- PdGa7 in #225: TPSS DOS within ~0.2 eV of EF 0.416 states/eV per atom
- InZn2 in #139: r2SCAN+SOC DOS within ~0.2 eV of EF 0.281 states/eV per atom
- TiAgInSn in #47: DFT (PBEsol) DOS within ~0.2 eV of EF 0.511 states/eV per atom, mean carrier speed at the Fermi energy 4.391 10⁵ m/s, Voigt–Reuss–Hill shear modulus 36.09 GPa, Hill-averaged Young's modulus 96.46 GPa, direction-averaged ωp 4.506 eV, bulk resistivity × MFP, directional mean 14.61 10⁻¹⁶ Ω m²
- CaAu2InS4 in #121: r2SCAN+D3(BJ) DOS within ~0.2 eV of EF 0.128 states/eV per atom
- ZrHf2W in #123: vdW-DF-cx DOS within ~0.2 eV of EF 1.423 states/eV per atom, mean carrier speed at the Fermi energy 3.802 10⁵ m/s
- YCu3Zn2 in #65: DFT (PBEsol) DOS within ~0.2 eV of EF 0.554 states/eV per atom, Voigt–Reuss–Hill shear modulus 51.18 GPa, Hill-averaged Young's modulus 133.5 GPa, direction-averaged ωp 5.737 eV, bulk resistivity × MFP, directional mean 9.610 10⁻¹⁶ Ω m², VRH Poisson's ratio 0.304
- V3Mo5 in #123: MS-PBEl (remark: doubtful: the average over energy may be far from the value at the Fermi level itself, and can even change the other way) DOS within ~0.2 eV of EF 0.552 states/eV per atom
- Sc2RuMg in P4/mmm, at 1.5 GPa: DFT (PBEsol) DOS within ~0.2 eV of EF 0.553 states/eV per atom, mean carrier speed at the Fermi energy 3.267 10⁵ m/s
- Ti2VMoSi4 in #25: DFT (r2SCAN) DOS within ~0.2 eV of EF 0.536 states/eV per atom
- VTaC2 in #166: hybrid DFT (HSE06) DOS within ~0.2 eV of EF 0.288 states/eV per atom, mean carrier speed at the Fermi energy 6.458 10⁵ m/s
- ScCo2Sn in #225, +3% biaxial (001) strain at constant perpendicular cell length: DFT-LDA DOS within ~0.2 eV of EF 0.495 states/eV per atom, mean carrier speed at the Fermi energy 3.467 10⁵ m/s, spin polarization near the Fermi level 58.86 %, largest local magnetic moment (spin contribution) 0.618 μB [expt.: unstrained ScCo2Sn (Fm-3m): ordered moment 0.55 μB (for Co, magnetization at 5 K)]
- Cd5Se4Te in #12: hybrid DFT (HSE06) DOS within ~0.2 eV of EF 0.065 states/eV per atom